| compound | symmetry | system | functional | remark | result | measured |
|---|---|---|---|---|---|---|
| trigonal AgAlS2 | P3m1 | under biaxial strain of +0.75% in the (11-20) plane | HLE16 | - | computed bandgap energy 2.85 eV | unstrained AgAlS2 (I-42d): band gap = 3.13 eV (single crystal, room-temperature gap) |
| paramontroseite VO2 | Pnma | under biaxial strain of +2.4% in the (010) plane | r2SCAN+rVV10 | - | density of states N(E) averaged over approximately EF ± 0.4 eV 0.407 states/eV per atom; spin polarisation near the Fermi level 99.93 %; largest single-site spin moment (m_max) 0.924 μ_B; elastic strain energy 6.629 meV/atom; avg. in-plane stress (+ = tension) 4.179 GPa | - |
| orthorhombic MnPtNi4 | Cmmm | under uniaxial strain of +1.5% in the [100] direction | PBEsol | without LO-TO splitting | top zone-centre optical mode 268 cm⁻¹ | - |
| orthorhombic K2ZnSe2 | Ibam | - | AM05 | - | formation energy -1.01 eV atom⁻¹ | - |
| tetragonal In2AlGaTe4 | I-42m | - | WC | - | average volume per atom 29.9 Å³/atom | - |
| Cd5S4Se | I-4 | - | PBEsol | - | θD^el 210.8 K | - |
| rhombohedral BSiPN4 | R3 | - | DD-RSH-CAM | - | computed lowest direct bandgap 7.667 eV | - |
| orthorhombic Ag4Al | Immm | - | LDA (VWN) | - | density of states N(E) averaged over approximately EF ± 0.2 eV 0.253 states/eV per atom | - |